## CsAlSTe (space group Pmm2)
PBE results
remark: without LO-TO splitting
top optical phonon: 386 cm⁻¹

## MnCo3PbGe3 (space group R3)
MACE-MPA-0 (machine-learned potential) results
remark: without LO-TO splitting
top optical phonon: 250 cm⁻¹

## Sc3In2AlN6 (space group Cm)
SevenNet-l3i5+D3(BJ) (machine-learned potential) results
remark: without LO-TO splitting
top optical phonon: 646 cm⁻¹

## rock-salt ZnO (space group Fm-3m), biaxially strained by -3% in the (110) plane, cell otherwise fixed
PBE results
remark: without LO-TO splitting
top optical phonon: 307 cm⁻¹
expt.: unstrained ZnO (P63mc): highest zone-centre phonon 551.7 cm⁻¹ (single crystal, 10 K, inelastic neutron scattering)

## AlCuAg (space group P3m1), pressure: 9 GPa
PBEsol results
remark: without LO-TO splitting
top optical phonon: 333 cm⁻¹

## Hg2SSe (space group P-4m2)
r²SCAN results
remark: without LO-TO splitting
top optical phonon: 224 cm⁻¹

## cubic SnBaO3, +0.5% [111] uniaxial strain
CHGNet 0.3.0 (machine-learned potential) results
remark: without LO-TO splitting
top optical phonon: 515 cm⁻¹
expt.: SnBaO3 (cubic perovskite, Pm-3m): highest zone-centre phonon 723 cm⁻¹ (single crystal, LO3 mode, flux-grown, far-IR spectroscopy)

## C (space group Fd-3m)
PBE results
remark: without LO-TO splitting
top optical phonon: 1291 cm⁻¹
expt.: highest zone-centre phonon 1332 cm⁻¹ (diamond, single crystal, T2g, Raman)

## Ru2TaTi (space group P4/mmm)
PET-OMat-S (machine-learned potential) results
remark: without LO-TO splitting
top optical phonon: 270 cm⁻¹

## TaNbBi2 (space group Imm2)
PBEsol results
remark: without LO-TO splitting
top optical phonon: 214 cm⁻¹

## AlVLa2O6 (space group P4/mmm)
MACE-MPA-0 (machine-learned potential) results
remark: without LO-TO splitting
top optical phonon: 620 cm⁻¹

## Al4TeSe2S (space group P3m1)
PBE+D3(BJ) results
remark: without LO-TO splitting
top optical phonon: 461 cm⁻¹

## Ti3PdGe2Si2 (space group Pm)
MACE-MPA-0 (machine-learned potential) results
remark: without LO-TO splitting
top optical phonon: 282 cm⁻¹

## CsCl-type YMg
PET-OMat-S (machine-learned potential) results
remark: without LO-TO splitting
top optical phonon: 220 cm⁻¹

## Sn2ZrTiO6 (space group P4mm)
MACE-MPA-0 (machine-learned potential) results
remark: doubtful: it relaxed to a cell whose proportions differ from the given one's by over 8%; without LO-TO splitting
top optical phonon: 808 cm⁻¹

## NbSe2, sheet, +1.2% biaxial strain in its plane
PBEsol results
remark: without LO-TO splitting
top optical phonon: 286 cm⁻¹

## Ge
GFN1-xTB (tight binding) results
remark: without LO-TO splitting
top optical phonon: 229 cm⁻¹
expt.: highest zone-centre phonon 300.7 cm⁻¹ (diamond, single crystal, 298 K, Raman scattering)

## L12 TaRh3 (space group Pm-3m)
r²SCAN results
remark: without LO-TO splitting
top optical phonon: 228 cm⁻¹

## SiO2 (space group P6322), at 8 GPa
Tersoff (force field) results
remark: without LO-TO splitting
top optical phonon: 1339 cm⁻¹
expt.: SiO2 (P42/mnm) at ambient pressure: highest zone-centre phonon 966.2 cm⁻¹ (Raman)

## wurtzite SiGe
r²SCAN results
remark: without LO-TO splitting
top optical phonon: 413 cm⁻¹
expt.: Si0.5Ge0.5 (diamond-type random alloy, Fd-3m): highest zone-centre phonon 490 cm⁻¹ (film, 300 K, Raman scattering)

## MoWS2Se2 (space group P-6m2)
r2SCAN+D3(BJ)-ATM results
remark: without LO-TO splitting
top optical phonon: 429 cm⁻¹

## rock-salt NaCl (space group Fm-3m), on the lattice of AgCl
PBEsol results
remark: without LO-TO splitting
top optical phonon: 205 cm⁻¹
expt.: NaCl (Fm-3m): highest zone-centre phonon 164 cm⁻¹ (film, far-infrared transmission)

## Co3Ir3W2 (space group Amm2)
PET-OMat-S (machine-learned potential) results
remark: without LO-TO splitting
top optical phonon: 246 cm⁻¹

## GaZn2Li2Sb (space group R3m)
MACE-MPA-0 (machine-learned potential) results
remark: without LO-TO splitting
top optical phonon: 300 cm⁻¹